With SevenNet-l3i5 (machine-learned potential), we obtain for trigonal BiSnCuAu [P3m1] ((11-20) plane strained biaxially by -1%) (remark: without LO-TO splitting) a top optical phonon of 159 cm⁻¹.
Calculations on an isolated sheet of Bi$_5$SbSeTe$_8$ (uniaxially strained by +1.5% along a shortest lattice vector) with PBE0@PBE yield an electron affinity of 4.15 eV.
Calculations on tetragonal CrBiO$_3$ [P4mm] (at a pressure of 6 GPa) with PBEsol (remark: doubtful) yield a density of states within about 0.2 eV of the Fermi level of 0.082 states/eV per atom and a spin polarisation near the Fermi level of 80.52 %.
Calculations on tetragonal Co$_8$NbTi$_3$ [P-4m2] ([110] axis strained uniaxially by +2%) with PBEsol yield a lattice constant a of 4.677 Å, a lattice constant c of 6.528 Å, a density of 8.236 g/cm³, a mean distance to the nearest neighbour of 2.433 Å, a shortest distance from Ti to its first shell of neighbours of 2.681 Å and a longest distance from Ti to its first shell of neighbours of 2.869 Å.
With r2SCAN+D3(BJ), we obtain for AgCuIn4 [I422] (+1% uniaxial strain along [001]) a volume of 20.5 Å³ per atom.
With PBE, we obtain for TiNbAl6 [P4/mmm] an energy of formation of -0.42 eV per atom.
With HSEsol, we obtain for tetragonal Mn$_2$Ba$_2$OSe$_2$F$_2$ [I4/mmm] (FM spin arrangement) a largest spin moment on one atom of 4.497 μB.
With PBE0@PBE, we obtain for trigonal ZnPbSe$_2$ [P3m1] (at a pressure of 1 GPa) a calculated smallest direct gap of 2.519 eV.
With PBEsol, we obtain for rock salt InN [Fm-3m] (constrained to the ZrN lattice) (remark: without LO-TO splitting) a top optical phonon of 339 cm⁻¹. As measured, InN (F-43m) has a highest zone-centre phonon of 457 cm⁻¹ (film, Raman scattering).
With WC, we obtain for tetragonal Ag$_2$Nb [I4/mmm] (at a pressure of 9 GPa) a density of states within about 0.2 eV of the Fermi level of 0.647 states/eV per atom and a mean Fermi velocity of 5.779 10⁵ m/s.
Calculations on L21 AlNi$_2$Mn with PBEsol yield a volume of 11.6 Å³ per atom.
Calculations on orthorhombic NiRuSi$_2$ [Pmc2$_1$] with PET-OMat-S (machine-learned potential) yield a volume of 12.9 Å³ per atom.
Calculations on tetragonal Ti$_2$LaNaO$_6$ [I-42m] ([001] axis strained uniaxially by -2.25%) with PBEsol yield a calculated smallest direct gap of 2.064 eV.
With PBE, we obtain for Na2CO3 [C2/m] a volume of 12.0 Å³ per atom. When Na2CO3 (C2/m) is measured, the volume is 11.56 Å³/atom (295 K, diffraction).
With PBEsol+D3(BJ), we obtain for an isolated sheet of In$_2$NCl an electron affinity of 4.40 eV.
With LDA, we obtain for rhombohedral Fe$_{17}$Th$_2$ [R-3m] a net moment of 1.15 μB per atom. Experimentally, Fe17Th2 (R-3m) has a net moment of 1.6 μB/atom (at 5 K, by SQUID magnetometry, on a powder).